DFT results

formula	space group	system	experimental value	method	result
In14N9	I-4m2	(001)-oriented surface	-	r2SCAN+rVV10	work function 4.49 eV
TiYSi	P4/nmm	(001)-oriented surface	-	r²SCAN	r2SCAN energy change on adsorption of CH4 without dissociation -0.11 eV
Rh2Co	P-6m2	-	-	r²SCAN	crystal density 11.27 g/cm3; cohesive energy (E_coh) 5.16 eV/atom; electronic density of states at the Fermi level N(E_F) 0.792 per eV per atom
Ba3TaAs3Se	R3m	-	-	r2SCAN+rVV10	calculated bandgap 0.92 eV
ordered CaHf0.5Ti0.5O3	R3	-	-	r²SCAN	enthalpy of formation -3.54 eV/atom
Ni3P2O8	Cmce	-	Ni3P2O8 (P21/c): band gap = 4.74 eV (powder, diffuse reflectance)	HSE	calculated bandgap 4.91 eV
Ti2In2N	P-3m1	-	-	r²SCAN	net magnetization 0.00 μB per atom
Pt8CsSi8	C2/m	-	-	r²SCAN	modulus of rigidity (G) 50 GPa; Young's modulus (Y) 132 GPa
La2SnO	P4/nmm	-	-	r²SCAN	bulk modulus B 68 GPa
V4TiO12	P213	-	-	r2SCAN+U	enthalpy of formation -2.44 eV/atom
Tl2Pd5Y	I4/mmm	-	-	r²SCAN	mean atomic volume 18.1 Å³ per atom
Pd2Mn	Pnma	(013)-oriented surface	-	r²SCAN	specific surface energy 1.57 J/m²
rock-salt HfN	Fm-3m	-	density = 13.94 g/cm³ (cubic, theoretical (X-ray) density), cohesive energy = 371 kcal/mol	r²SCAN	crystal density 13.80 g/cm3; cohesive energy (E_coh) 7.45 eV/atom; electronic density of states at the Fermi level N(E_F) 0.298 per eV per atom
V3Ca2Sr3O13	P21/m	-	-	r2SCAN+U	net magnetization 0.00 μB per atom
InAgSi2As4	I-4	-	-	a fit to the RPA's screening (on r2SCAN's bands)	inverse screening length 1.20 Å⁻¹
Fe4MnTe4	C2	-	-	r²SCAN	net magnetization 0.00 μB per atom
Y6GeV5O24	P-1	-	-	r2SCAN+U	crystal density 4.30 g/cm3; energy relative to competing phases 41 meV atom⁻¹
YPO4	P21/c	-	YPO4 (xenotime (zircon type), I41/amd): density = 4.307 g/cm³ (299 K, X-ray diffraction)	r2SCAN+rVV10	crystal density 4.53 g/cm3; energy relative to competing phases 30 meV atom⁻¹; cohesive energy (E_coh) 6.52 eV/atom
Cr2AlY2F15	Pba2	-	-	HSE	calculated bandgap 5.22 eV
In3Ni	P-3m1	(11-20)-oriented surface, treated as non-magnetic	-	RPBE	work function 3.96 eV
Pd2NiSi6	P-3m1	-	-	r²SCAN	enthalpy of formation -0.19 eV/atom
Tb5CsS8	C2/m	-	-	r2SCAN+rVV10	crystal density 5.17 g/cm3; energy relative to competing phases 30 meV atom⁻¹
Pd2MgLa2	P4/mbm	-	-	r2SCAN+rVV10	modulus of rigidity (G) 23 GPa; Young's modulus (Y) 62 GPa
MgPdTeO6	P312	-	-	r²SCAN	net magnetization 0.00 μB per atom